First-principles data

AlWMo2 [P2/m], +1.6% biaxial strain in the (100) plane by r2SCAN → mean density of states in a window of roughly ±0.2 eV centred on E_F 0.629 states/eV per atom, average band velocity magnitude at E_F 4.387 10⁵ m/s, energy difference ΔE with respect to the unstrained lattice 10.64 meV/atom, average in-plane stress (σ_xx + σ_yy)/2 (tensile > 0) 6.959 GPa
W₆RhPt [P4/mmm], (001) biaxial strain, ε_∥ = +2%, ε_⊥ = 0 by LDA → mean density of states in a window of roughly ±0.2 eV centred on E_F 0.950 states/eV per atom
RbCd₄As₃ [R-3m], (0001) biaxial strain, ε = +1% by LDA (remark: doubtful) → mean density of states in a window of roughly ±0.2 eV centred on E_F 0.042 states/eV per atom
NbTiIr₄ [F-43m], fixed ZrTiIr₄ cell by PBE → mean density of states in a window of roughly ±0.2 eV centred on E_F 1.355 states/eV per atom
Nb [Im-3m] by PBE → mean density of states in a window of roughly ±0.2 eV centred on E_F 1.469 states/eV per atom, average band velocity magnitude at E_F 5.765 10⁵ m/s
TaGeSi [I4mm] by PBE → mean density of states in a window of roughly ±0.2 eV centred on E_F 0.283 states/eV per atom
ThSbTe [P4/nmm] by r2SCAN → mean density of states in a window of roughly ±0.2 eV centred on E_F 0.403 states/eV per atom
Cu₃Al₄ [C2/m], fixed Ni₃Al₄ cell by PBEsol → mean density of states in a window of roughly ±0.2 eV centred on E_F 0.338 states/eV per atom
SrCaCr₂Bi₄ [P4mm] by rSCAN (remark: not the ground state; doubtful) → mean density of states in a window of roughly ±0.2 eV centred on E_F 0.397 states/eV per atom
ZrRuBi [P-62m] by PBEsol → mean density of states in a window of roughly ±0.2 eV centred on E_F 0.674 states/eV per atom
rutile VO2 [P42/mnm] by PBEsol → mean density of states in a window of roughly ±0.2 eV centred on E_F 0.503 states/eV per atom, DOS spin polarization near E_F 82.97 %
YScIr₄ [F-43m] by optB88-vdW → mean density of states in a window of roughly ±0.2 eV centred on E_F 0.627 states/eV per atom
Mg2CoAg [P4/mmm] by r2SCAN (remark: doubtful) → mean density of states in a window of roughly ±0.2 eV centred on E_F 0.461 states/eV per atom
Ti₂MoRu₃ [P4/mmm] by PBEsol → mean density of states in a window of roughly ±0.2 eV centred on E_F 0.635 states/eV per atom, direction-averaged Drude plasma frequency 4.913 eV, basal-plane Drude plasma energy ħω_p 5.408 eV, free-carrier plasma energy in the c direction 3.731 eV, orientationally averaged ρλ figure of merit 10.16 10⁻¹⁶ Ω m², ρλ figure of merit for basal-plane transport 8.637 10⁻¹⁶ Ω m²
TaVMoC₃ [P3m1] by PBEsol → mean density of states in a window of roughly ±0.2 eV centred on E_F 0.535 states/eV per atom
B2 YZn [Pm-3m] by r2SCAN → mean density of states in a window of roughly ±0.2 eV centred on E_F 0.907 states/eV per atom, average band velocity magnitude at E_F 3.838 10⁵ m/s
WAs₂ [I4/mmm] by r²SCAN+rVV10 (remark: doubtful: it relaxed to a cell whose proportions differ from the given one's by over 8%) → mean density of states in a window of roughly ±0.2 eV centred on E_F 0.701 states/eV per atom, average band velocity magnitude at E_F 5.197 10⁵ m/s
TiNiAl₂ [I4/mmm] by PBE → mean density of states in a window of roughly ±0.2 eV centred on E_F 1.039 states/eV per atom, average band velocity magnitude at E_F 2.260 10⁵ m/s, DOS spin polarization near E_F 13.40 %, maximum site-projected spin moment 0.655 μ_B
NbWIr₆ [P-6m2], +2% [0001] uniaxial strain by WC → mean density of states in a window of roughly ±0.2 eV centred on E_F 0.472 states/eV per atom
ZrTa₃Si₄ [Pmm2] by r2SCAN → mean density of states in a window of roughly ±0.2 eV centred on E_F 0.414 states/eV per atom
Mn₂PdSSe₂ [P3m1] by LDA → mean density of states in a window of roughly ±0.2 eV centred on E_F 0.508 states/eV per atom, DOS spin polarization near E_F 12.13 %, maximum site-projected spin moment 3.732 μ_B
Sn₅C₄Ge [R3m] by LDA (remark: doubtful) → mean density of states in a window of roughly ±0.2 eV centred on E_F 0.137 states/eV per atom
beta-FeB [Pnma] by PBEsol → mean density of states in a window of roughly ±0.2 eV centred on E_F 0.791 states/eV per atom, DOS spin polarization near E_F -70.67 %, maximum site-projected spin moment 1.259 μ_B; vs measured: ordered moment 1.1 μB (for Fe, 4 K, magnetisation)
VN [Fm-3m] by LDA → mean density of states in a window of roughly ±0.2 eV centred on E_F 0.797 states/eV per atom, average band velocity magnitude at E_F 4.628 10⁵ m/s